{"compound": "Te", "space_group": "R-3", "system": "at 2 GPa", "method": "hybrid DFT (HSE06)", "atomic volume [A^3/atom]": 32.5, "expt.": "Te (P3221) at ambient pressure: volume 33.77 Å³/atom (diffraction)"}
{"compound": "ordered Ga0.625Al0.375As", "space_group": "Cm", "system": "at 8 gigapascals", "method": "DFT (PBEsol)", "atomic volume [A^3/atom]": 21.0}